Task: estimate the DFT-LDA result for orthorhombic Co3FeB2 (Fmm2, No. 42).
Answer: total magnetic moment per atom 0.80 μB/atom

Q: What does DFT (PBEsol) give for tetragonal SnPb2Ge (P-4m2, No. 115)?
A: The atomic volume is 34.8 A^3/atom.

Q: What does DFT (PBE) give for orthorhombic Ga3InSbAs3 (Pmm2, No. 25)?
A: The E_form is -0.24 eV/atom.

Task: estimate the DFT (PBE) result for cubic Nb4CN3 (Pm-3m, No. 221).
Answer: atomic volume 10.9 A^3/atom

Q: What does EAM (force field) give for tetragonal PdAu (P4/mmm, No. 123) (fixed AuCu cell)?
A: The compression modulus is 285 GPa.

Task: estimate the PET-OMat-S (machine-learned potential) result for magnesia.
Answer: atomic volume 9.6 A^3/atom
In experiments on MgO (Fm-3m), the volume is 9.35 Å³/atom (300 K, diffraction).

Q: What does r2SCAN meta-GGA give for monoclinic SnSi (P21, No. 4)?
A: The atomic volume is 24.2 A^3/atom.

Q: What does SevenNet-l3i5 (machine-learned potential) give for antifluorite diiridium phosphide?
A: The atomic volume is 14.6 A^3/atom.
Measurements on it find a volume of 14.19 Å³/atom (diffraction).